DFT results

At the MACE-MPA-0 (machine-learned potential) level, Pb<sub>2</sub>ZrSnSe<sub>6</sub> (lead zirconium tin selenide) in Cm (remark: without LO-TO splitting) shows a highest zone-center phonon frequency of 259 cm⁻¹.
According to PBEsol, Bi<sub>2</sub>O<sub>2</sub>Se (bismuth oxyselenide) in I4/mmm has a mean electron effective mass of 0.15 electron masses. As measured, Bi2O2Se (I4/mmm) has an electron mass of 0.14 m_e (body-centred tetragonal, single crystal, in the basal plane, 10 K, ARPES).
According to PBE+U, LuFe<sub>3</sub>B<sub>4</sub>O<sub>12</sub> in R32 has a formation energy of -2.58 eV per atom.
According to LDA, V<sub>3</sub>NbC<sub>3</sub>Si in Immm has a volume of 10.6 Å³ per atom.
At the MACE-MPA-0 (machine-learned potential) level, TaAlCo<sub>4</sub> intermetallic in F-43m (remark: without LO-TO splitting) shows a highest zone-center phonon frequency of 364 cm⁻¹.
According to PET-OMat-S+D3(BJ) (machine-learned potential), HfTi<sub>2</sub>VO<sub>8</sub> (hafnium titanium vanadium oxide) in Pm (+1.6% uniaxial strain parallel to [100]) has an energy relative to the unstrained cell of 1.332 meV/atom and a uniaxial stress, positive in tension of 2.435 GPa.
According to PBE+D3(BJ), V<sub>2</sub>SSe<sub>3</sub> in P3m1 ((0001) biaxial strain, ε<sub>∥</sub> = +2%, ε<sub>⊥</sub> = 0) has a mean distance to the nearest neighbour of 2.454 Å, a shortest distance from V to its first shell of neighbours of 2.368 Å and a longest distance from V to its first shell of neighbours of 2.517 Å.
According to GLLB-SC, CdHg5Te6 in C2 (+2% biaxial strain in the (001) plane) has a calculated band gap of 1.19 eV.
At the PBEsol level, SnGe<sub>4</sub>SeTe<sub>4</sub> in Cm shows a volume of 26.1 Å³ per atom.
At the LDA level, Ga<sub>3</sub>Al<sub>2</sub>BN<sub>6</sub> in Cm shows a volume of 9.9 Å³ per atom.
According to PBE, alpha-NaOH in Cmcm (-1.5% uniaxial strain along [100], other dimensions held) (remark: doubtful) has a hole mass (harmonic mean over directions) of 2.350 m_e.
According to vdW-DF-cx, AuAg9InGe in Pm (on the lattice of AuAg9InSn) has a density of states within about 0.4 eV of the Fermi level of 0.296 states/eV per atom.
According to PET-OMat-S (machine-learned potential), MgHfAgTl intermetallic in F-43m has a lowest optical phonon at the zone centre (negative if imaginary) of 84.95 cm⁻¹.
According to PBEsol, GdBi2O4I in P4/mmm (at 6 GPa) has a net magnetic moment of 0.88 μB per atom.
According to PBE+U, Ba<sub>4</sub>La<sub>2</sub>Fe<sub>6</sub>O<sub>13</sub> (barium lanthanum iron oxide) in Fmmm has a net magnetic moment of 0.00 μB per atom.
At the PBEsol level, BaCdAs<sub>2</sub>O<sub>7</sub> in P-1 ((001) plane strained biaxially by +1.5%) shows a volume of 14.8 Å³ per atom.
According to r2SCAN, InAlSb<sub>2</sub> (indium aluminum antimonide) in P3m1 (-1% uniaxial strain parallel to [11-20]) has a hole mass (harmonic mean over directions) of 0.144 m_e, an energy relative to the unstrained cell of 0.736 meV/atom and a uniaxial stress, positive in tension of -0.741 GPa.
At the PBE level, silicon-III ((001) plane strained biaxially by -1%) shows a density of 2.564 g/cm³, a mean distance to the nearest neighbour of 2.337 Å, a shortest distance from Si to its first shell of neighbours of 2.337 Å, a longest distance from Si to its first shell of neighbours of 2.387 Å and a strain normal to the (001) plane of 0.497 %. In experiments on Si (Si-III (gamma), cubic, Ia-3), the density is 2.559 g/cm³ (metastable, after pressure release).
At the PBEsol level, HfTaMoC<sub>3</sub> (hafnium tantalum molybdenum carbide) in P-3m1 (pressurized to 20 GPa) shows a volume of 10.5 Å³ per atom.
At the RPBE level, cubic perovskite BZO ((001) plane strained biaxially by +1.5%) (remark: doubtful) shows a hole mass (harmonic mean over directions) of 1.345 m_e.
According to LDA, Sr2HfNbO6 in I4/m has a density of states at the Fermi level of 0.230 states/eV per atom.
According to GW (G0W0 from PBE), MoSi2-type OsAl<sub>2</sub> ((001) biaxial strain, ε<sub>∥</sub> = +1.6%, ε<sub>⊥</sub> = 0) has a calculated smallest direct gap of 1.640 eV.
At the PBEsol level, TiNbAlC (titanium niobium aluminum carbide) in P-6m2 shows a density of states within about 0.2 eV of the Fermi level of 0.347 states/eV per atom.
According to GLLB-SC, Ge<sub>5</sub>Si<sub>11</sub> in Pm ((001) plane strained biaxially by +0.5%) has a mean electron effective mass of 0.27 electron masses.